DFT results

PBE+D3(BJ) predicts that Cd$_{2}$I$_{3}$Cl in R$\bar{3}$m ((0001) in-plane biaxial strain of +0.8%) has an out-of-plane strain ε$_{⊥}$ for the (0001) orientation of -0.620 %.
DFT-LDA gives AsVSe2Te2 in P2/m (on the lattice of SbVSe2Te2) a computed E$_{g}$ of 0.00 eV.
r²SCAN predicts that SnPb2SeTe2 in P-3m1 has a cell volume per atom of 32.2 A^3/atom.
PBE+D3(BJ) predicts that BiSb5Te6 in P3m1 has a cell volume per atom of 31.5 A^3/atom.
DFT-LDA gives an ultrathin sheet of Ti$_{2}$SSe$_{3}$ a density of states within about 0.2 eV of the Fermi energy of 0.258 states/eV per atom.
GGA-PBE gives ZnCdO$_{2}$ in P3m1 ((0001) in-plane biaxial strain of +1.5%) an out-of-plane strain ε$_{⊥}$ for the (0001) orientation of -1.427 %.
r²SCAN gives A15 V3Si in Pm-3n (+1.5% biaxial strain in the (001) plane, other dimensions held) an E$_{strained}$ − E$_{unstrained}$ of 7.076 meV per atom and an average in-plane stress (σ$_{xx}$ + σ$_{yy}$)/2 (tensile > 0) of 6.049 GPa.
GGA-PBE gives ScCrMn in Amm2 a largest single-site spin moment (m$_{max}$) of 0.010 μ_B.
GGA-PBEsol predicts that Al$_{3}$ScN$_{4}$ in Pm$\bar{3}$m (uniaxially strained by +3% along [110]) (remark: without LO-TO splitting) has an ω$_{max}$(Γ) of 723 cm-1.
r²SCAN gives Ti$_{4}$SiPd in P$\bar{6}$m2 a density of states within about 0.2 eV of the Fermi energy of 0.843 states/eV per atom.
PET-OMAD-S (machine-learned potential) gives TlCl in Pm$\bar{3}$m a cell volume per atom of 26.7 A^3/atom. When it is measured, the volume is 29.68 Å³/atom (diffraction).
GGA-PBE predicts that Cu2ScAlO4 in C2/m has a cell volume per atom of 11.7 A^3/atom.
GGA-PBEsol gives Nb$_{3}$TaAs$_{2}$P$_{2}$ in Pmm2 (ε$_{biax}$ = -3.6% in the (001) plane, all other strains zero) (remark: doubtful) a density of states within about 0.2 eV of the Fermi energy of 0.120 states/eV per atom.
GGA-PBE gives Al$_{2}$MnO$_{4}$ spinel (remark: not the ground state) a magnetization M of 0.71 Bohr magnetons per atom.
PET-OMat-S (machine-learned potential) predicts that Fe4Ni in Fmmm has a VRH shear modulus G of 58.93 GPa, a VRH-averaged elastic modulus E of 156.4 GPa, a ν$_{VRH}$ of 0.327, a longitudinal sound velocity v$_{l}$ (polycrystalline) of 5.284 km/s, a S-wave velocity of the polycrystalline material of 2.680 km/s and a Debye temperature Θ$_{D}$ from the average sound velocity of 397.1 K.
mBJ predicts that GeSi$_{2}$N$_{4}$ in Cc has an average electron effective mass of 0.43 mₑ.